{"compound": "Al2AsP(11-20) surface", "space_group": "R3m, no. 160", "system": "3.9 Å film", "method": "PBEsol", "ionization energy [eV]": 5.85}
{"compound": "gamma-InSe", "space_group": "R3m", "system": "sheet, 2 layers", "method": "HSE06@PBE", "ionization energy [eV]": 6.02}
{"compound": "Al2AsGa2Sb3(11-20) surface", "space_group": "R3m, no. 160", "system": "6.5 Å film", "method": "PBE", "ionization energy [eV]": 4.85}
{"compound": "BiSbTe3", "system": "isolated sheet", "method": "LAK", "ionization energy [eV]": 5.08}
{"compound": "quartz (silicon(IV) oxide)", "space_group": "P3_121, no. 152", "system": "(0001) face, 5.5 Å film", "method": "r2SCAN", "ionization energy [eV]": 8.68, "lab value": "SiO2 (amorphous): ionisation energy = 9.4 eV"}
{"compound": "GeSiSn2(11-20) surface", "space_group": "R3m, no. 160", "system": "6.4 Å film, hydrogen-capped", "method": "HSEsol", "ionization energy [eV]": 5.07}
{"compound": "β-Si3N4", "space_group": "P63/m", "system": "(0001) surface, 4.4 Å film", "method": "PBEsol", "ionization energy [eV]": 5.88}
{"compound": "Bi2Te3 (dibismuth tritelluride)", "space_group": "R-3m, no. 166", "system": "isolated sheet, 1 layer", "method": "PBE+D3(BJ)", "ionization energy [eV]": 5.37, "lab value": "Bi2Te3 (R-3m): ionisation energy = 5.3 eV (photoemission threshold)"}
{"compound": "vacancy-ordered double perovskite cesium chlorostannate(111) surface", "system": "6.0 Å film", "method": "LDA", "ionization energy [eV]": 6.92}
{"compound": "CaSO4 (anhydrous calcium sulfate)", "space_group": "F-43m, no. 216", "system": "(110) face, 9.0 Å film", "method": "HSE06@PBE", "ionization energy [eV]": 8.01}
{"compound": "cubic disilver oxide(111) surface", "space_group": "Pn-3m, no. 224", "system": "10.9 Å film", "method": "PBE+D3(BJ)", "ionization energy [eV]": 5.02}
{"compound": "cubic lithium iodide(110) surface", "system": "4.3 Å film", "method": "r²SCAN+D3(BJ)", "ionization energy [eV]": 6.40, "lab value": "LiI (Fm-3m): ionisation energy = 7.3 eV (photoemission threshold)"}
{"compound": "HSi3Sn", "system": "isolated sheet", "method": "PBEsol", "ionization energy [eV]": 4.64}
{"compound": "cubic zinc monosulfide(110) surface", "system": "7.7 Å film", "method": "PBE", "ionization energy [eV]": 6.10, "lab value": "ionisation energy = 7.5 eV ((110) face, photoemission)"}
{"compound": "BCuS2(110) surface", "space_group": "I-42d, no. 122", "system": "3.6 Å film", "method": "PBE", "ionization energy [eV]": 5.84}
{"compound": "Mo3S4SeTe", "space_group": "Cm, no. 8", "system": "isolated sheet, 3 layers", "method": "optB86b-vdW", "remark": "doubtful", "ionization energy [eV]": 4.46}
{"compound": "PbCdSeTe", "space_group": "R3m", "system": "(11-20) surface, 8.7 Å film", "method": "LDA", "ionization energy [eV]": 5.27}
{"compound": "SnO (tin(II) oxide)", "space_group": "Pmn2_1, no. 31", "system": "isolated sheet, 2 layers", "method": "PBE+D3(BJ)", "ionization energy [eV]": 5.13, "lab value": "SnO (P4/nmm): ionisation energy = 4.65 eV (film, p-type, measured in air, photoelectron spectroscopy in air)"}
{"compound": "orthorhombic zinc silicon nitride(010) surface", "space_group": "Pna2_1, no. 33", "system": "9.4 Å film", "method": "PBE+D3(BJ)", "ionization energy [eV]": 6.06}
{"compound": "2H-plumbous iodide", "system": "isolated sheet, 4 layers", "method": "PBE+D3(BJ)", "ionization energy [eV]": 6.13}
{"compound": "ilmenite-type zinc tin trioxide(10-11) surface", "system": "8.9 Å film", "method": "PBE0@PBE", "ionization energy [eV]": 8.64}
{"compound": "Sc4SeTe5", "system": "isolated sheet", "method": "PBE", "ionization energy [eV]": 5.22}
{"compound": "θ-aluminum(III) oxide(100) surface", "system": "11.6 Å film", "method": "LDA", "ionization energy [eV]": 7.36}
{"compound": "Cl2F2MnZn(100) surface", "space_group": "Cmmm, no. 65", "system": "13.6 Å film", "method": "PBEsol", "ionization energy [eV]": 6.28}
{"compound": "wurtzite carborundum(10-10) surface", "system": "10.7 Å film, hydrogen-capped", "method": "LDA", "ionization energy [eV]": 4.91}
{"compound": "vacancy-ordered double perovskite rubidium hexachlorostannate(IV)", "system": "(111) face, 17.5 Å film", "method": "PBE0@PBE", "ionization energy [eV]": 8.27}
{"compound": "Ge3Si2Sn(010) surface", "space_group": "Imm2, no. 44", "system": "6.1 Å film, hydrogen-capped", "method": "PBE", "ionization energy [eV]": 4.04}
{"compound": "CCaFKO3(11-20) surface", "space_group": "P-6m2, no. 187", "system": "5.2 Å film", "method": "r2SCAN", "ionization energy [eV]": 5.91}
{"compound": "K2PtF6", "space_group": "P-3m1", "system": "(10-10) surface, 10.2 Å film", "method": "HSE06@PBE", "ionization energy [eV]": 7.43}
{"compound": "AlGaN2(010) surface", "space_group": "Cm, no. 8", "system": "6.3 Å film", "method": "HSE06@PBE", "ionization energy [eV]": 6.77}
{"compound": "PtSSe3Sn", "space_group": "Pm, no. 6", "system": "isolated sheet, 1 layer", "method": "vdW-DF-cx", "remark": "doubtful", "ionization energy [eV]": 5.39}
{"compound": "TiSiO4 (titanium orthosilicate)", "space_group": "C2/m, no. 12", "system": "(100) face, 8.9 Å film", "method": "PBE", "ionization energy [eV]": 5.81}